First-principles data

Task: estimate the MACE-MPA-0 (machine-learned potential) result for CuZnN in F-43m, no. 216.
Answer: cell volume per atom 11.3 A^3/atom

Q: What does PET-MAD-S 1.6 (machine-learned potential) give for Cu<sub>3</sub>TaS<sub>4</sub> in I-42m, no. 121?
A: The cell volume per atom is 18.6 A^3/atom.

Q: What does WC give for zincblende CdS (ε<sub>biax</sub> = +2.4% in the (001) plane)?
A: The cell volume per atom is 25.0 A^3/atom.
When unstrained CdS (F-43m) is measured, the volume is 24.81 Å³/atom (diffraction).

Q: What does PET-OMAD-S (machine-learned potential) give for Heusler ScPd<sub>2</sub>Al?
A: The cell volume per atom is 15.7 A^3/atom.

Task: estimate the LDA result for rock-salt PbSe in Fm-3m.
Answer: cell volume per atom 27.0 A^3/atom
In experiments on PbSe (Fm-3m), the volume is 28.67 Å³/atom (298 K, diffraction).

Task: estimate the PBE result for GaP (ε<sub>biax</sub> = -0.8% in the (001) plane).
Answer: cell volume per atom 20.7 A^3/atom
In the lab, unstrained GaP (F-43m) shows a volume of 20.24 Å³/atom (diffraction).

Q: What does r²SCAN give for YB<sub>6</sub> in Pm-3m, no. 221 (under 5 GPa pressure)?
A: The cell volume per atom is 9.5 A^3/atom.

Task: estimate the vdW-DF2 result for Pb<sub>2</sub>NH in R-3m, no. 166.
Answer: cell volume per atom 20.5 A^3/atom

Task: estimate the PBEsol result for ordered In<sub>0.5</sub>Ga<sub>0.5</sub>N in P-4m2, no. 115 (ε<sub>biax</sub> = +2% in the (110) plane).
Answer: cell volume per atom 13.5 A^3/atom

Q: What does r2SCAN+rVV10 give for ordered Sc<sub>0.5</sub>In<sub>0.5</sub>N in R3m, no. 160 (under 2.5 GPa pressure)?
A: The cell volume per atom is 14.7 A^3/atom.

Q: What does PBEsol give for Nb<sub>2</sub>HfC in P6<sub>3</sub>/mmc, no. 194?
A: The cell volume per atom is 15.8 A^3/atom.

Q: What does PBE give for TaTiC2 in P4/mmm?
A: The cell volume per atom is 10.6 A^3/atom.

Task: estimate the vdW-DF2 result for zincblende CdSe in F-43m, no. 216.
Answer: cell volume per atom 32.3 A^3/atom
Measurements on CdSe (P63mc) find a volume of 28.05 Å³/atom (diffraction).

Task: estimate the PBE result for γ-VH<sub>2</sub> (ε<sub>biax</sub> = -1% in the (001) plane).
Answer: cell volume per atom 6.2 A^3/atom
In experiments on unstrained VH2 (Fm-3m), the volume is 6.49 Å³/atom (diffraction).

Q: What does PBEsol give for BaLi<sub>3</sub> in Fm-3m, no. 225?
A: The cell volume per atom is 32.7 A^3/atom.

Task: estimate the LDA result for nickeline (NiAs).
Answer: cell volume per atom 13.5 A^3/atom
In the lab, it shows a volume of 14.07 Å³/atom (diffraction).